Computed values

NaNiAs [P4/nmm]
functional: r²SCAN
V/N: 17.8 Å^3/atom

Mn6Rb5F17 [Immm]
functional: a learned potential, quasi-harmonic to first order, on a structure that the potential relaxed and DFT didn't
orientationally averaged coefficient of linear thermal expansion α at room temperature from a machine-learned interatomic potential: 15.1 ppm/°C
average Grüneisen parameter at room temperature from a machine-learning potential: 1.22
thermal pressure coefficient at room temperature from a machine-learning potential: 2.88 MPa/K
αa(300 K) from a machine-learned interatomic potential: 10.3 ppm/°C
linear thermal expansivity parallel to b at room temperature (machine-learned force field): 21.7 ppm/°C
αc (300 K, MLIP): 13.3 ppm/°C

FeCuLa2O6 [P21/c]
functional: r²SCAN
net magnetic moment μ: 0.00 Bohr magnetons per atom

Ag2S [P4/nmm]
functional: r²SCAN+D4
E_f: -0.10 eV atom⁻¹
observed: Ag2S (P21/c): formation enthalpy -7.6 kcal/mol (298 K)

alpha-TeO2
functional: r²SCAN
density ρ: 5.87 g/cc
energy relative to competing phases: -63 meV per atom
cohesion energy: 3.71 eV atom⁻¹
observed: density 5.9 g/cm³ (paratellurite, single crystal, 293 K), cohesive energy 241.8 kcal/mol

PtEuN [P42/mmc]
functional: PBEsol
Hubbard-I promotion energy of an f electron into empty conduction states: 0.5 eV

RhSmSe [F-43m]
functional: PBE
remark: 4f moments left out
net magnetic moment μ: 0.00 Bohr magnetons per atom

CsI [P63/mmc]
functional: r²SCAN
density ρ: 2.93 g/cc
energy relative to competing phases: 66 meV per atom
cohesion energy: 2.68 eV atom⁻¹
observed: CsI (Pm-3m): density 4.525 g/cm³ (single crystal, 298 K), cohesive energy 534 kJ/mol (heats of formation)

Fe3(H2PO4)(PO4)(OH)5·H2O [Cm]
functional: LDA+U, by the generalised Bloch theorem
spin-spiral stabilisation energy relative to the most stable collinear order (generalised Bloch theorem): 5.1 meV per magnetic atom

YAuSi [P63/mmc], compare: elements
functional: PBEsol
volume calculated with the PBEsol functional: 19.90 Å^3/atom
PBEsol formation energy: -0.905 eV atom⁻¹
observed: YAuSi (P63mc): volume 20.03 Å³/atom (diffraction)

MnCoNiF6 [P-31c]
functional: PBE0
Eg (PBE0): 5.68 eV

SeIBr [Pna21]
functional: r²SCAN+D4
E_f: -0.01 eV atom⁻¹